Calculations on BaPdSiGe2 (I4mm) with r2SCAN+SOC yield an electronic density of states near the Fermi level (within about 0.2 eV) of 0.377 states/eV per atom.
Calculations on Sn₂Si₂CGe₃ (Amm2) (-3% uniaxial strain along [001]) with v2-sregTM (remark: doubtful: the k-mesh, or the interpolation on it, may be too coarse) yield an electronic density of states near the Fermi level (within about 0.2 eV) of 0.143 states/eV per atom.
With r2SCAN+SOC, we obtain for Ta (Im-3m) (-1.5% biaxial strain in the (111) plane, other dimensions held) an electronic density of states near the Fermi level (within about 0.2 eV) of 1.278 states/eV per atom, a ⟨vF⟩ of 6.093 10⁵ m/s, an unscreened plasma energy averaged over polarisation directions of 8.982 eV, an ωp (basal plane) of 8.985 eV, a Drude plasma frequency for light polarized along c of 8.976 eV and a product of resistivity and electron mean free path, averaged over directions of 4.228 10⁻¹⁶ Ω m². Experiment gives unstrained Ta (Im-3m) a plasma energy of 7.2 eV (295 K, Drude fit).
With PBEsol, we obtain for MgHfIrAl (F-43m) an electronic density of states near the Fermi level (within about 0.2 eV) of 0.210 states/eV per atom, a ⟨vF⟩ of 3.132 10⁵ m/s, an isotropic shear modulus μ (Hill approximation) of 52.66 GPa, a polycrystalline Young's modulus (Hill) of 140.6 GPa, a second-order elastic constant C11 of 166.5 GPa and a second-order elastic constant C12 of 130.2 GPa.
Calculations on MnFe₂Ni intermetallic (I4/mmm) with r2SCAN-L yield an electronic density of states near the Fermi level (within about 0.2 eV) of 0.871 states/eV per atom, a ⟨vF⟩ of 3.021 10⁵ m/s, a spin polarisation in the vicinity of the Fermi level of -0.19 % and a largest on-site spin moment of 2.081 Bohr magnetons.
Calculations on AgCuS (silver copper sulfide) (P6₃/mmc) with HSE03 yield an electronic density of states near the Fermi level (within about 0.2 eV) of 0.025 states/eV per atom.
Calculations on RuO2 (P42/mnm) (+1.5% uniaxial strain along [100], other dimensions held) with r²SCAN yield an electronic density of states near the Fermi level (within about 0.2 eV) of 0.523 states/eV per atom, an unscreened plasma energy averaged over polarisation directions of 3.394 eV, a product of resistivity and electron mean free path, averaged over directions of 13.78 10⁻¹⁶ Ω m², an E_strained − E_unstrained of 2.385 meV per atom and an applied uniaxial stress (σ > 0 for tension) of 4.833 GPa. Experimentally, unstrained RuO2 (P42/mnm) has a plasma energy of 5.22 eV (Drude term of Drude-Lorentz fit, bulk).
With LDA, we obtain for Pb2MgSn2S5 (R-3m) (on the lattice of Pb2CdSn2S5) an electronic density of states near the Fermi level (within about 0.2 eV) of 0.018 states/eV per atom.
Calculations on TaAg2Al3 (P4mm) with MS-B86bl yield an electronic density of states near the Fermi level (within about 0.2 eV) of 0.424 states/eV per atom.
With PBEsol, we obtain for TiTaSi₂ (titanium tantalum silicide) (Immm) an electronic density of states near the Fermi level (within about 0.2 eV) of 0.466 states/eV per atom, a ⟨vF⟩ of 5.682 10⁵ m/s, an isotropic shear modulus μ (Hill approximation) of 79.95 GPa, a polycrystalline Young's modulus (Hill) of 206.7 GPa, an unscreened plasma energy averaged over polarisation directions of 5.630 eV and a product of resistivity and electron mean free path, averaged over directions of 10.56 10⁻¹⁶ Ω m².
With HSE06, we obtain for TaAu intermetallic (P4/mmm) an electronic density of states near the Fermi level (within about 0.2 eV) of 0.517 states/eV per atom and a ⟨vF⟩ of 7.811 10⁵ m/s.
Calculations on YHfPt₄Ge₂ (yttrium hafnium platinum germanide) (P6̄m2) with BEEF-vdW yield an electronic density of states near the Fermi level (within about 0.2 eV) of 0.243 states/eV per atom.
Calculations on ZrAgIn2 (P4/mmm) with LAK yield an electronic density of states near the Fermi level (within about 0.2 eV) of 0.337 states/eV per atom and a ⟨vF⟩ of 6.415 10⁵ m/s.
Calculations on Rb₂BaPtO₄ (rubidium barium platinum oxide) (I4̄m2) (on the lattice of K2BaPtO4) with PBEsol yield an electronic density of states near the Fermi level (within about 0.2 eV) of 1.246 states/eV per atom.
With LDA, we obtain for TaIrCu₄ intermetallic (F4̄3m) an electronic density of states near the Fermi level (within about 0.2 eV) of 0.241 states/eV per atom.
Calculations on Y2LaGaN (P4/mmm) with HSE06 yield an electronic density of states near the Fermi level (within about 0.2 eV) of 0.344 states/eV per atom.
Calculations on Sn₃TeSe₅ (P3m1) with HSE06+D3(BJ) yield an electronic density of states near the Fermi level (within about 0.2 eV) of 0.058 states/eV per atom.
With LDA, we obtain for Pd3Zn (Pm-3m) (+1.5% biaxial strain in the (001) plane) an electronic density of states near the Fermi level (within about 0.2 eV) of 0.992 states/eV per atom, a ⟨vF⟩ of 3.674 10⁵ m/s, an E_strained − E_unstrained of 2.106 meV per atom and a direction-averaged in-plane stress σip (positive for tension) of 1.311 GPa.
Calculations on SrTa₂Si₂C (P4/mmm) with PBEsol yield an electronic density of states near the Fermi level (within about 0.2 eV) of 0.436 states/eV per atom, an isotropic shear modulus μ (Hill approximation) of 86.47 GPa, a polycrystalline Young's modulus (Hill) of 216.4 GPa, a second-order elastic constant C11 of 327.2 GPa, a second-order elastic constant C12 of 105.3 GPa and a second-order elastic constant C13 of 65.20 GPa.
With LDA, we obtain for Hf₂CN (Pmmn) an electronic density of states near the Fermi level (within about 0.2 eV) of 0.188 states/eV per atom.
With vdW-DF-C09, we obtain for LaIrSn₃ intermetallic (I4mm) an electronic density of states near the Fermi level (within about 0.2 eV) of 0.349 states/eV per atom.
With v2-sregTM, we obtain for ZrNbN2 (Pmmn) an electronic density of states near the Fermi level (within about 0.2 eV) of 0.416 states/eV per atom.
With LDA, we obtain for Rh₃Sn intermetallic (I4/mmm) an electronic density of states near the Fermi level (within about 0.2 eV) of 1.327 states/eV per atom and a ⟨vF⟩ of 2.009 10⁵ m/s.
With rMS-RPBEl, we obtain for NbRu₃Co₂ intermetallic (P6̄m2) an electronic density of states near the Fermi level (within about 0.2 eV) of 1.021 states/eV per atom, a spin polarisation in the vicinity of the Fermi level of 10.28 % and a largest on-site spin moment of 1.336 Bohr magnetons.
Calculations on ZnGa₃ intermetallic (I4/mmm) with WC yield an electronic density of states near the Fermi level (within about 0.2 eV) of 0.367 states/eV per atom and a ⟨vF⟩ of 14.63 10⁵ m/s.
Calculations on W2RuNi (Pmm2) (+2% uniaxial strain along [001]) with r²SCAN (remark: doubtful: the average over energy may be far from the value at the Fermi level itself, and can even change the other way) yield an electronic density of states near the Fermi level (within about 0.2 eV) of 0.906 states/eV per atom.
With LDA (VWN), we obtain for NiSn intermetallic (P6₃/mmc) (-0.75% uniaxial strain along [0001]) an electronic density of states near the Fermi level (within about 0.2 eV) of 0.521 states/eV per atom and a ⟨vF⟩ of 7.080 10⁵ m/s.
Calculations on RuSi₂ (ruthenium silicide) (P4/mmm) with LDA yield an electronic density of states near the Fermi level (within about 0.2 eV) of 0.273 states/eV per atom and a ⟨vF⟩ of 4.408 10⁵ m/s.
Calculations on SiB (R3m) with LDA yield an electronic density of states near the Fermi level (within about 0.2 eV) of 0.236 states/eV per atom and a ⟨vF⟩ of 12.39 10⁵ m/s.
With WC, we obtain for NbTaCr intermetallic (Imma) an electronic density of states near the Fermi level (within about 0.2 eV) of 0.548 states/eV per atom.
Calculations on ZrMoSe₃Te (P3m1) (+1% biaxial strain in the (0001) plane) with OFR2 yield an electronic density of states near the Fermi level (within about 0.2 eV) of 0.337 states/eV per atom.
With optB86b-vdW, we obtain for CsCl-type TiRu an electronic density of states near the Fermi level (within about 0.2 eV) of 0.261 states/eV per atom and a ⟨vF⟩ of 7.164 10⁵ m/s.